Simulation summary

Task: estimate the r2SCAN+U result for BF5V (space group C2/c, #15).
Answer: mean atomic volume 13.1 Å3/atom

Q: What does r2SCAN meta-GGA give for Cu4PtY (space group F-43m, #216)?
A: The mean atomic volume is 14.3 Å3/atom.

Task: estimate the r2SCAN meta-GGA result for C15b CaMgNi4.
Answer: mean atomic volume 14.0 Å3/atom

Task: estimate the r2SCAN+U result for F3Fe2Sb (space group C2, #5).
Answer: mean atomic volume 16.8 Å3/atom

When KCoO2 (P4/nmm) is measured, the volume is 14.36 Å³/atom (diffraction).
Task: estimate the r2SCAN+U result for KCoO2 (space group P41212).
Answer: mean atomic volume 15.8 Å3/atom

Task: estimate the r2SCAN meta-GGA result for B6LaMn12 (space group C2/m, #12).
Answer: mean atomic volume 11.5 Å3/atom

Task: estimate the HSE06 hybrid DFT result for CaGeLi2 (space group Pnnm, #58).
Answer: mean atomic volume 21.4 Å3/atom

Q: What does r2SCAN meta-GGA give for LiAgCuO2 (space group C2/m)?
A: The mean atomic volume is 10.9 Å3/atom.